Q: What does DFT-r2SCAN give for Mn$_{2}$Ni$_{5}$Ge (Pbam, #55)?
A: The volume per atom is 11.6 Å^3/atom.

Task: estimate the DFT-r2SCAN result for Nd$_{4}$Ni$_{3}$Ga (Pmm2, #25).
Answer: volumetric mass density 7.47 g cm⁻³, E$_{compound}$ − E$_{competing}$ phases 22 meV per atom and electronic DOS g(E$_{F}$) 0.68 per eV per atom

Task: estimate the DFT-r2SCAN result for the Zn$_{2}$As$_{2}$O$_{7}$(110) surface (C2/m, #12).
Answer: adsorption energy of intact H$_{2}$ (r²SCAN) -0.12 eV

Q: What does HSEsol give for Tl$_{24}$Mg$_{3}$ZnCl$_{32}$ (Pm-3m, #221)?
A: The formation energy per atom is -1.18 eV atom⁻¹.

Q: What does DFT-r2SCAN give for the CaTi$_{3}$N$_{4}$(100) surface (I4/mmm, #139)?
A: The ΔE$_{ads}$(CH$_{3}$) at the r²SCAN level is 0.24 eV.

Task: estimate the DFT-r2SCAN result for the NaCl-type YTe(100) surface (slab: large).
Answer: energy of hydrogen adsorption with the regularized-restored SCAN (r²SCAN) functional -0.02 eV

Task: estimate the DFT-r2SCAN result for half-Heusler MnNiSb (F-43m).
Answer: mean energy for a set of vacant lattice sites 1.68 eV

Q: What does QSGW give for CaMg$_{2}$N$_{2}$ (P-3m1, #164)?
A: The minimum direct band gap (QSGW) is 4.47 eV.
In experiments on it, the band gap is 3.25 eV (powder, optical reflectance).

Q: What does DFT-r2SCAN give for TiRh$_{4}$Be$_{3}$ (P4/mmm, #123)?
A: The bulk modulus B$_{0}$ is 223 GPa.

Task: estimate the DFT-r2SCAN result for CaRuO$_{4}$ (Pbcn, #60).
Answer: magnetic moment per atom 0.00 μ_B/atom

Task: estimate the r2SCANh result for ZnO2 (Pa-3).
Answer: calculated band gap 4.06 eV
In experiments on ZnO2 (Pa-3), the band gap is 4.6 eV (nanostructure, optical absorption).

Q: What does r2SCAN+rVV10, without spin-orbit coupling, at 300 K give for Sm2(CN2)3 (C2/m)?
A: The electron DOS mass is 2.45 m0 and the hole DOS mass is 3.62 m0.

Task: estimate the DFT-r2SCAN result for the ThRh$_{3}$As$_{2}$(11-3) surface (C2/m, #12).
Answer: work function φ 4.17 eV

Task: estimate the r2SCAN+rVV10 result for ScBC (P6$_{3}$/mmc, #194).
Answer: volume per atom 8.9 Å^3/atom

Q: What does DFT-r2SCAN give for the LaNi$_{4}$Cu(11-21) surface (P-6m2, #187)?
A: The surface energy σ is 1.72 J m-2.

Task: estimate the DFT-r2SCAN result for CsCuSe$_{4}$ (P2$_{1}$2$_{1}$2$_{1}$, #19).
Answer: volumetric mass density 4.69 g cm⁻³, E$_{compound}$ − E$_{competing}$ phases -6 meV per atom and cohesive energy per atom 2.97 eV atom⁻¹